Computed values

Calculations on Ag at the Mg position in MgPbO₃ (R3c, No. 161) (x_Ag = 25%) with r²SCAN yield a total magnetic moment per cell of 1.048 Bohr magnetons and a max. atomic spin moment ms of 0.470 Bohr magnetons.
With r²SCAN+rVV10, we obtain for ordered Si₀.₅Ge₀.₂₅Sn₀.₂₅ (Pmma, No. 51) a near-Fermi-level density of states (DOS, window half-width ≈ 0.4 eV) of 0.096 states/eV per atom.
With MACE-MPA-0 (machine-learned potential), we obtain for a neutral Ag-on-Mg antisite (site 2 of 2) in Mg₂Ag₃In₃ (P6̄m2, No. 187) (relative to the pure elements, supercell of 24 atoms) a defect formation energy of 0.38 eV.
With PBE+D3(BJ), we obtain for an atomically thin sheet of Sb₃GaSe₄Te₂ (remark: doubtful) an ionization potential of 5.07 eV.
With revPBE, we obtain for the (110) surface plane of chalcopyrite CuAlTe₂ (4.3-Å-thick slab) a conduction band minimum below the vacuum level of 3.25 eV.
With GGA-PBE, we obtain for Sb at the Te position (next to 1 Nb and 2 W) in a sheet of NbWTe₄ (in-plane biaxial strain ε = +3%, substitution fraction 1/24) an electron work function of 4.95 eV.
With RPBE, we obtain for Ni₂CuAl (Pmm2, No. 25) a near-Fermi-level density of states (DOS, window half-width ≈ 0.4 eV) of 0.628 states/eV per atom.
With RPBE, we obtain for the (101̄0) surface plane of delafossite CuInO₂ (5.8-Å-thick slab) (remark: doubtful: it includes the strain energy of another functional's geometry) a surface energy σ of 1.00 J/m².
Calculations on the (112̄0) surface plane of InGaAsSb (R3m, No. 160) (4.4-Å-thick slab) with GGA-PBE yield a conduction band minimum below the vacuum level of 3.78 eV.
With r²SCAN, we obtain for GdErV₂O₈ (I4̄m2, No. 119) a magnetic moment per atom of 0.83 μB/atom.
Calculations on the (110) surface plane of Sc₂GaAlN₄ (P4/mmm, No. 123) (10.8-Å-thick slab) with SCAN yield a calculated electronic band gap of 0.74 eV.
Calculations on Ni₆CuAg₂In₃ (P6̄m2, No. 187) with GGA-PBEsol yield a mean atomic volume of 15.5 Å^3/atom.
With GGA-PBEsol, we obtain for LaYAl₂O₆ (R32, No. 155) (remark: doubtful: the cell and its end members may not have kept one structure) an energy relative to the composition-weighted average of YAlO₃ and LaAlO₃ in their R3̄c forms of 15.75 meV/atom.
Calculations on a (100) surface slab of ordered Sn₀.₅Si₀.₅ (film thickness ~11 Å) with PBE+rVV10L yield an electron work function of 4.36 eV.
Calculations on the (110) surface of Ru2PtNi (Pmmm) (8.7 Å film) with GGA-PBEsol yield an electron work function of 5.39 eV.
Calculations on the neutral Si self-interstitial in GeSi₁₁ (Cm, No. 8) (silicon-rich, 36 atoms/cell) with GGA-PBE (remark: doubtful: it includes the strain energy of another functional's geometry) yield a defect formation energy of 3.41 eV.
Calculations on a neutral Sb vacancy (site 2 of 6) in In3GaAl2Sb6 (Cm) (36-atom cell) with GGA-PBEsol yield a calculated gap between the highest occupied and lowest unoccupied levels of 0.000 eV.
Calculations on a neutral Cd vacancy (next to 2 S and 2 Te) in Cd₂Zn₄S₃Te₃ (Cm, No. 8) (36-atom host supercell) with r²SCAN yield an average outward displacement of the defect's nearest neighbors of -0.372 Å and a maximum atomic displacement in the host lattice of 0.984 Å.
With DFT-LDA, we obtain for SnBiInTe4 (R3m) a mean atomic volume of 31.2 Å^3/atom.
With GGA-PBE, we obtain for a neutral O vacancy (5-fold site) in BaSrTi₂O₆ (I4mm, No. 107) (30-atom host supercell) (remark: doubtful) a total magnetic moment per cell of 0.221 Bohr magnetons and a max. atomic spin moment ms of 0.109 Bohr magnetons.
Calculations on Bi substituting for Si in stishovite (SiO2) (P42/mnm) (1 in 8) with TPSS yield a calculated largest energy gap near the Fermi level of 2.276 eV and a calculated gap between the highest occupied and lowest unoccupied levels of 0.000 eV. Experimentally, undoped SiO2 (P42/mnm) has an optical gap of 8.75 eV (single crystal, 290 K, optical absorption threshold).
Calculations on an atomically thin sheet of Pb₃SnO₄ (Pm, No. 6) (1L nanosheet) with PBE0@PBE yield a calculated lowest direct band-gap energy E_dir of 3.973 eV.
With WC, we obtain for rutile GeO₂ (P4₂/mnm, No. 136) a calculated electronic band gap of 1.13 eV. As measured, it has a band gap of 4.68 eV (rutile, 10 K, optical absorption).
Calculations on In at the Cr position in Mo₃CrN₄ (P3̄m1, No. 164) (1 out of 4) with HSEsol yield a total magnetic moment per cell of 6.582 Bohr magnetons and a max. atomic spin moment ms of 2.206 Bohr magnetons.